First-principles data

## delafossite InCuO2, +1.5% [11-20] uniaxial strain
r2SCAN meta-GGA results
total energy per atom referenced to zero strain: 1.322 meV atom⁻¹
uniaxial normal stress (compression negative): 2.055 GPa

## HfS2 in Pbca, #61
revM06 results
computed band gap Eg: 3.7 eV
experiment: HfS2 (1T, CdI2-type, P-3m1): band gap = 1.99 eV (300 K, optical absorption)

## Zn2Zr in P63/mmc, #194
r2SCAN meta-GGA results
volume per atom: 17 Å^3/atom
experiment: Zn2Zr (Fd-3m): volume = 16.86 Å³/atom (diffraction)

## PtSr2P in Amm2, #38
r2SCAN meta-GGA results
formation energy: -1.0 eV per atom

## Pt2FeSb in I4/mmm, #139, same cell size and shape as FeRh2Sb
DFT (PBEsol) results
electronic DOS in a window of about ±0.2 eV centered on the Fermi energy: 1.128 states/eV per atom
mean magnitude of the group velocity on the Fermi surface: 2.718 10⁵ m/s
near-EF spin polarization: -34.14 %
largest on-site spin moment: 2.617 Bohr magnetons

## chalcopyrite AgInSe2 in I-42d, -3% uniaxial strain along [110]
GAM results
lowest zone-center optical phonon frequency (negative if imaginary): 30.70 1/cm

## Al4W3VNb4 in P2/m, #10
r2SCAN meta-GGA results
crystal density: 9.189 g cm⁻³
avg. NN distance rNN: 2.703 angstrom
lattice parameter a: 5.117 angstrom
b-axis lattice constant: 5.184 angstrom
cell parameter along the c axis: 7.372 angstrom
β (conventional cell): 90.55 degrees

## 2H-SiC in P63mc, #186, -0.5% [11-20] uniaxial strain
PET-MAD-S 1.6 (machine-learned potential) results
total energy per atom referenced to zero strain: 0.374 meV atom⁻¹
uniaxial normal stress (compression negative): -2.258 GPa